Computed values

| formula | space group | system | method | volume [Å^3/atom] | experiment |
|---|---|---|---|---|---|
| ZrCl4 | P2/c | +1.5% biaxial strain in the (010) plane | PBE+D3(BJ) | 28.1 | unstrained ZrCl4 (P2/c): volume 27.82 Å³/atom (diffraction) |
| tungsten triselenide | No. 221 | - | PET-OMAD-S (machine-learned potential) | 29.1 | - |
| HfTiGeSi3 | No. 5 | (001) biaxial strain, ε = -1.2% | PET-MAD-S 1.6 (machine-learned potential) | 15.2 | - |
| WMo2N3 | No. 194 | (0001) biaxial strain, ε = -1.6% | DFT (PBEsol) | 9.6 | - |
| ZrTiO4 | Cmmm | +1.5% uniaxial strain along [001] | DFT-LDA | 11.3 | - |
| MgZn2O3 | No. 156 | at 4 GPa | rigid-ion Morse (force field) | 11.5 | - |
| Li2La2Zr3Se10 | I4/mmm | at 4 GPa | PET-MAD-S 1.6 (machine-learned potential) | 23.1 | - |
| Zn3Au3Si2 | No. 47 | at 8 GPa | DFT (PBE) | 15.2 | - |
| Co3PtSi4 | R3 | at 4 GPa | GFN1-xTB (tight binding) | 12.3 | - |
| Ti3Ni5 | No. 229 | - | SevenNet-l3i5 (machine-learned potential) | 12.5 | - |
| BaCdF4 | No. 166 | - | DFT (PBE) | 17.1 | - |
| LiAlPI | No. 186 | (0001) biaxial strain, ε = +1% | PET-MAD-S 1.6 (machine-learned potential) | 26.9 | - |